orthorhombic Cd1 O3 Sr2 (space group Imm2, orthorhombic), under biaxial strain of +2.4% in the (001) plane, other dimensions fixed by HSE06 → theoretical smallest direct gap 2.942 eV, energy relative to the unstrained cell 10.64 meV/atom, mean in-plane stress, positive in tension 4.388 GPa
RbKAgTiOF5 (space group Imm2) by HSE06 → lowest optical phonon at the zone centre (negative if imaginary) -58.81 cm⁻¹
hexagonal Ba1 Ni1 O3 (space group P6₃mc, hexagonal), [11̄00] axis strained uniaxially by +0.8% by MACE-MPA-0 (machine-learned potential) → volume 13.7 Å³ per atom [measured: unstrained Ba1 Ni1 O3 (P63mc): volume = 13.20 Å³/atom (diffraction)]
orthorhombic Al1 Mo1 Ni1 Ti1 (space group Cmm2, orthorhombic) by LDA → energy of formation -0.35 eV per atom